DFT results

formula  space group  case  functional  remark  result  lab value
MnCdTe2  Cm  (001)-plane biaxial strain: -1%  r2SCAN  -  reciprocal of the direction-averaged inverse hole effective mass 0.348 mₑ; maximum spin magnetic moment on a single atom 4.371 μB; elastic strain energy 1.470 meV per atom; average in-plane stress (tensile positive) -0.735 GPa  -
NaZn2AlSe4  Aem2  -  PBEsol  doubtful  reciprocal of the direction-averaged inverse hole effective mass 1.144 mₑ  -
C16H11IO  P1  at 1 GPa  r2SCAN+D3(BJ)  -  reciprocal of the direction-averaged inverse hole effective mass 2.595 mₑ  -
SiAs2O7  P63/m  -  AK13  -  reciprocal of the direction-averaged inverse hole effective mass 3.304 mₑ  -
TlY2CsTe4  P-6m2  -  WC  -  reciprocal of the direction-averaged inverse hole effective mass 0.505 mₑ  -
3R-AlCuO2  -  -  mTASK  doubtful  reciprocal of the direction-averaged inverse hole effective mass 2.068 mₑ  hole mass 0.9 m_e (delafossite 3R, single crystal, in the basal plane, 300 K, ARPES)
C4Cl3CoO4Ge  R3  at 1.5 GPa  r2SCAN+D3(BJ)  doubtful  reciprocal of the direction-averaged inverse hole effective mass 7.207 mₑ  -
alpha-MoNiO4  -  (001)-plane biaxial strain: +1.6%  HISS  -  reciprocal of the direction-averaged inverse hole effective mass 1.359 mₑ; maximum spin magnetic moment on a single atom 1.778 μB  unstrained MoNiO4 (C2/m): ordered moment 1.62 μB (for Ni, 1.5 K, neutron powder diffraction)
CO2 phase I  -  at 1.5 GPa  HSE06+D3  doubtful  reciprocal of the direction-averaged inverse hole effective mass 4.030 mₑ  -
MgCd2HgS4  I-42m  +1.6% uniaxial strain along [100], other dimensions held  LDA  -  reciprocal of the direction-averaged inverse hole effective mass 0.322 mₑ; elastic strain energy 1.516 meV per atom; uniaxial stress (tension positive) 1.266 GPa  -
CdMg2I6  C2/m  -  LDA  doubtful  reciprocal of the direction-averaged inverse hole effective mass 0.874 mₑ  -
InLaRb2O4  P2/m  -  PBEsol  -  reciprocal of the direction-averaged inverse hole effective mass 1.417 mₑ; Voigt–Reuss–Hill shear modulus 37.75 GPa; Hill-averaged Young's modulus 97.76 GPa; VRH Poisson's ratio 0.295; polycrystalline longitudinal sound velocity 4.710 km s⁻¹  -
PbZnTe2  R3m  +1% biaxial strain in the (0001) plane  rVV10  -  reciprocal of the direction-averaged inverse hole effective mass 0.344 mₑ; elastic strain energy 1.242 meV per atom; average in-plane stress (tensile positive) 0.546 GPa  -
C2P2O6S2  C2/c  at 6 GPa  rVV10  -  reciprocal of the direction-averaged inverse hole effective mass 0.852 mₑ  -
monoclinic WO3  P21/c  -  PBEsol  doubtful  reciprocal of the direction-averaged inverse hole effective mass 1.806 mₑ  -
H3PO4  Cm  -  r2SCAN+D4  doubtful  reciprocal of the direction-averaged inverse hole effective mass 3.138 mₑ  -